According to HISS, Mg3Zn4O7 (space group R3m, No. 160) (+3% equibiaxial strain in (0001), other strain components zero) has a calculated smallest direct gap of 3.741 eV. At the LAK level, CdMg3ZnS2Te3 (space group Cm, No. 8) (-2.4% equibiaxial strain in (001), other strain components zero) shows a calculated smallest direct gap of 2.209 eV. According to GW (G0W0@PBEsol), Ba2Nb2O7 (space group C2/m, No. 12) has a calculated smallest direct gap of 5.763 eV. At the rev-vdW-DF2 level, Ta2O5 (space group Cmmm) shows a calculated smallest direct gap of 2.943 eV. In experiments on Ta2O5 (Amm2), the band gap is 4.0 eV (powder, diffuse reflectance). According to DFT-HSE06, Ca3TaN3 (space group Cmcm, No. 63) has a calculated smallest direct gap of 1.216 eV. According to DFT-HSE06, Li2MgZnAs2 (space group P-4m2, No. 115) has a calculated smallest direct gap of 1.812 eV. According to DFT-PBEsol, BaBiO2I (space group I4mm, No. 107) has a calculated smallest direct gap of 2.255 eV. At the DFT-HSE06 level, LiTiPdIn (space group F-43m, No. 216) shows a calculated smallest direct gap of 1.379 eV and an orientationally averaged effective hole mass (harmonic average) of 0.814 m_e.